Simulation summary

## RuNiCu3Al5 (P4mm)
MACE-MPA-0 (machine-learned potential) results
elastic stiffness constant C44: 86.51 GPa
Poisson's ratio (Hill): 0.307
polycrystalline longitudinal sound velocity: 6.131 km s⁻¹
shear sound speed (polycrystalline): 3.238 km s⁻¹
Debye temperature (elastic): 458.1 K

## cubic perovskite SrRuO3
r2SCAN results
DOS within ~0.2 eV of EF: 0.235 states/eV per atom
spin polarisation near the Fermi level: -63.75 %
largest single-site spin moment (m_max): 1.515 μ_B
observed: SrRuO3 (perovskite, Pnma): ordered moment = 1.4 μB (for Ru, neutron diffraction)

## C7H3ClN2O2 (No. 2), under 4.5 GPa pressure
rVV10 results
remark: doubtful: the cell isn't fully relaxed
mean atomic volume: 10 Å³/atom
observed: C7H3ClN2O2 (P-1) at ambient pressure: volume = 12.91 Å³/atom (294 K, diffraction)

## Mn3Co2 (C2/c)
PBEsol results
DOS within ~0.2 eV of EF: 1.350 states/eV per atom
Voigt–Reuss–Hill shear modulus: 166.7 GPa
VRH Young's modulus: 424.0 GPa
Poisson's ratio (Hill): 0.272
polycrystalline longitudinal sound velocity: 7.554 km s⁻¹
shear sound speed (polycrystalline): 4.230 km s⁻¹

## YPd2Zn (P63/mmc)
HSE06 results
remark: doubtful: it includes the strain energy of another functional's geometry
formation energy from the elements: -0.9 eV per atom

## La2BiAs (P4/mmm)
MACE-MPA-0 (machine-learned potential) results
lowest zone-centre optic mode frequency (negative when imaginary): 52.84 cm^-1

## ScMnC2 (No. 129)
r2SCAN results
remark: doubtful
lowest zone-centre optic mode frequency (negative when imaginary): -120.1 cm^-1

## Ru3Co5 (No. 25)
MACE-MPA-0 (machine-learned potential) results
mean atomic volume: 12 Å³/atom

## SrAuSn2 (Cmcm)
SCAN results
remark: doubtful: it includes the strain energy of another functional's geometry
formation energy from the elements: -0.7 eV per atom

## La3Fe2Co6Ni (No. 166)
PET-OMat-S (machine-learned potential) results
Voigt–Reuss–Hill shear modulus: 20.87 GPa
VRH Young's modulus: 57.91 GPa
elastic stiffness constant C11: 111.7 GPa
elastic stiffness constant C12: 82.76 GPa
elastic stiffness constant C13: 63.10 GPa
elastic stiffness constant C33: 131.1 GPa

## Pd5AuBi4 (Immm)
BEEF-vdW results
mean atomic volume: 23 Å³/atom

## Cr2FeNi3 (No. 123)
r2SCAN results
net spin moment: 0.8 μB per atom